With SevenNet-0 (machine-learned potential), we obtain for Hf2NiAu (P4mm) a volume of 18.0 Å³ per atom.

Calculations on trigonal Cd2Mn2SeTe3 (#156) with PET-OMat-S (machine-learned potential) (remark: not the ground state) yield a shear modulus (Hill average) of 12.84 GPa, a Young's modulus (Hill average) of 34.60 GPa, an elastic constant C11 of 56.85 GPa, an elastic constant C12 of 33.03 GPa, an elastic constant C13 of 23.53 GPa and an elastic constant C33 of 65.74 GPa.

Calculations on NaLiCdO2 (P3m1) (-3% biaxial strain in the (11-20) plane) with r²SCAN yield a volume of 11.9 Å³ per atom.

Calculations on zinc-blende GaAs (F-43m) (+1.2% uniaxial strain along [111]) with SG4 (remark: without LO-TO splitting) yield a highest zone-center phonon of 263 cm⁻¹. Measurements on unstrained GaAs (F-43m) find a highest zone-centre phonon of 269.1 cm⁻¹ (polycrystal, 295 K, micro-Raman).

Calculations on B2 rhodium aluminide (#221) (-3% biaxial strain parallel to (110), zero out-of-plane strain) with CHGNet 0.3.0 (machine-learned potential) (remark: without LO-TO splitting) yield a highest zone-center phonon of 231 cm⁻¹.

With GGA-PBEsol, we obtain for triclinic InGa5N4As2 (#1) a formation energy of -0.22 eV per atom.

Calculations on rhombohedral BaGeN (#166) with LDA yield a density of states within about 0.2 eV of the Fermi level of 0.951 states/eV per atom.

With r²SCAN, we obtain for BeGeP2 (I-42d) a density of 3.414 g/cm³, a mean distance to the nearest neighbour of 2.212 Å, a lattice constant a of 5.184 Å, a lattice constant c of 10.40 Å and a mean distance from the Be site to its 4 nearest neighbours of 2.174 Å.

With HSE06+D3(BJ), we obtain for monoclinic InBiS3 (#12) a theoretical smallest direct gap of 2.180 eV. In experiments on InBiS3 (Pnma), the band gap is 1.3 eV (film, 500 nm, optical absorption).

Calculations on NaVOBr3Cl (P1) with r²SCAN+rVV10 (remark: doubtful) yield a hole mass (harmonic mean over directions) of 1.354 m_e.

With GGA-PBEsol, we obtain for orthorhombic TaV2MoP4 (#25) an elastic Debye temperature of 575.5 K.

Calculations on tetragonal Ba3Bi2O5Se (#123) with r²SCAN yield a density of 6.962 g/cm³, a mean distance to the nearest neighbour of 2.530 Å, a lattice constant a of 4.547 Å, a lattice constant c of 11.41 Å and a mean distance from the Bi site to its 5 nearest neighbours of 2.245 Å.

Calculations on monoclinic Mg2Y2Cu2As3P (#8) with r²SCAN yield a lattice constant a of 15.37 Å, a lattice constant b of 4.132 Å, a lattice constant c of 7.154 Å, a density of 5.030 g/cm³, a mean distance to the nearest neighbour of 2.585 Å and a β of the conventional cell of 117.7 °.

Calculations on MnP-type platinum monogermanide (+3% biaxial strain parallel to (001)) with GGA-PBEsol yield a density of states within about 0.2 eV of the Fermi level of 0.246 states/eV per atom, an energy relative to the unstrained cell of 19.98 meV/atom and a mean in-plane stress, positive in tension of 6.363 GPa.

With BEEF-vdW, we obtain for LuScN2 (C2/m) a volume of 12.6 Å³ per atom.

With HSE06, we obtain for In4GaAs4Sb (R3m) a volume of 28.7 Å³ per atom.

Calculations on hexagonal Ti3Ir2CoAl3 (#189) with HSE06 (remark: without LO-TO splitting) yield a highest zone-center phonon of 395 cm⁻¹.

With GGA-PBEsol, we obtain for tetragonal Zr4PdAg (#123) (remark: without LO-TO splitting) a highest zone-center phonon of 225 cm⁻¹.

With M06-2X, we obtain for tetragonal Al6PAs5 (#115) (3 GPa) a theoretical smallest direct gap of 4.115 eV.

With AM05, we obtain for Ag2Cu5 (I4/mmm) a density of states within about 0.2 eV of the Fermi level of 0.293 states/eV per atom.

With GGA-PBEsol, we obtain for rhombohedral Sn2GaO (#160) a theoretical band gap of 0.00 eV.

With TASK, we obtain for orthorhombic ordered Mg0.5Hg0.5Te (#31) a theoretical band gap of 1.44 eV.

With HSE06, we obtain for orthorhombic YScCu2Si2 (#44) a density of states within about 0.4 eV of the Fermi level of 0.267 states/eV per atom and a highest zone-centre vibration of the computed cell of 364.5 cm⁻¹.

With GGA-PBEsol, we obtain for trigonal HfTi3Si2C6 (#156) an elastic constant C44 of -2.02 GPa.

Calculations on MgTi2O4 (Fd-3m) with HSE06 yield a density of states within about 0.4 eV of the Fermi level of 0.339 states/eV per atom.

With r²SCAN+SOC, we obtain for TaRhPtPd (I-4m2) a formation energy of -0.63 eV per atom.

With PBEsol+DMFT, we obtain for tetragonal TiAgGa (#129) a largest lasting moment of a d shell in the paramagnet of 0.241 μB, a largest instantaneous moment of a d shell of 1.663 μB and a mass enhancement of the quasiparticles of 1.220.

Calculations on monoclinic AlInV2O8 (#12) with r²SCAN yield a density of 4.241 g/cm³, a mean distance to the nearest neighbour of 1.760 Å, a lattice constant a of 8.279 Å, a lattice constant b of 5.598 Å, a lattice constant c of 6.280 Å and a β of the conventional cell of 90.11 °.

Calculations on orthorhombic Mg2Cd3ZnSe6 (#21) with DD-RSH-CAM yield a theoretical smallest direct gap of 2.847 eV.

With PET-OMat-S (machine-learned potential), we obtain for YCoSi (P4/nmm) (remark: without LO-TO splitting) a highest zone-center phonon of 359 cm⁻¹.

With B3PW91, we obtain for B5N3PAs (Imm2) (+4.5% biaxial strain in the (100) plane) a theoretical smallest direct gap of 1.509 eV.

With HSE03, we obtain for monoclinic Mg3Pt6CoNi2 (#12) a theoretical band gap of 0.00 eV.